Lu2InSn3O6 [C2/m], -1% biaxial strain parallel to (010) by r²SCAN => unit-cell edge length a 5.716 angstrom, b-axis lattice constant 10.08 angstrom, lattice constant c 6.990 angstrom, volumetric mass density 7.862 g/cc, mean distance to the closest neighbouring atom 2.215 angstrom, shortest O nearest-neighbour distance 2.183 angstrom
RbNaIn2Br4 [P2/m] by LDA (VWN) => theoretical smallest direct gap 2.088 eV
ordered Mg0.5Zn0.5Y [Fm-3m] by GGA-PBEsol => room-temperature resistivity 85 micro-ohm cm
SnCSi [Imm2], +2.4% biaxial strain parallel to (001) by DFT-LDA => cell volume per atom 17 Å³/atom
K2NaZnF6 [I4/m] by r²SCAN (remark: doubtful) => Hill-averaged shear modulus GH 22.91 GPa, Hill Young's modulus EH 59.64 GPa, single-crystal elastic constant C11 79.27 GPa, single-crystal elastic constant C12 40.91 GPa, single-crystal elastic constant C13 30.24 GPa, single-crystal elastic constant C33 90.26 GPa
W2IrRh [I4/mmm] by SCAN (remark: doubtful: it includes the strain energy of another functional's geometry) => ΔEf -0.3 eV/atom
CdZn2S3 [P31m] by GGA-PBEsol => cell volume per atom 21 Å³/atom
LaYCu2S4 [P-3m1] by GGA-PBEsol => average high-frequency dielectric constant 5.743, polarization-averaged long-wavelength refractive index 2.397, double refraction (ne − no) 0.226
ScSbO4 [P2/c] by SevenNet-l3i5+D3(BJ) (machine-learned potential) => cell volume per atom 12 Å³/atom
Cd6ZnS2Se5 [R3m] by PET-OMAD-S (machine-learned potential) => B0 54 GPa
ordered Mg0.2Cd0.8Te [I-4] by GGA-PBEsol => conduction-band effective mass 0.08 mₑ
TiO2 [C2/m] by SOGGA11 => theoretical smallest direct gap 2.826 eV [observed: TiO2 (anatase, I41/amd): smallest direct gap 3.5 eV]
Ag4Au2TaNbSe8 [P-4m2] by GGA-PBEsol => theoretical band gap Eg 1.0 eV
β-molybdenum monoboride by HISS => near-Fermi-level density of states (DOS, window half-width ≈ 0.2 eV) 0.328 states/eV per atom, avg. Fermi velocity vF 7.321 10⁵ m/s
Al4BAs5 [R3m] by PET-OMat-S (machine-learned potential) => cell volume per atom 22 Å³/atom
PtS2Cl2 [C2/m] by HSE06+D3(BJ) => theoretical band gap Eg 1.5 eV
strontium oxide (SrO) [P63mc], same cell size and shape as BaO by GGA-PBEsol (remark: without LO-TO splitting) => top zone-centre optical mode 422 cm⁻¹ [observed: unstrained SrO (Fm-3m): highest zone-centre phonon 224.2 cm⁻¹ (TO mode)]
HfAl5 [Cmmm] by GGA-PBEsol => cell volume per atom 17 Å³/atom
BaMg2O3 [Immm] by HSE => theoretical band gap Eg 4.7 eV
ScLiS2 [R3m] by r²SCAN => cell volume per atom 20 Å³/atom
RaMgPH [P3m1] by HSE => cell volume per atom 23 Å³/atom
ScZrIn [I4mm] by GGA-PBEsol => Debye temperature (elastic) 303.9 K
Lu10CuAu [I4/mmm], +2.4% uniaxial strain along [001] by r2SCAN+SOC => near-Fermi-level density of states (DOS, window half-width ≈ 0.4 eV) 1.181 states/eV per atom, energy relative to the unstrained structure 3.345 meV atom⁻¹, uniaxial stress (+ tensile, − compressive) 1.566 GPa
InHgBi2As2 [Pm] by r2SCAN+SOC => cell volume per atom 27 Å³/atom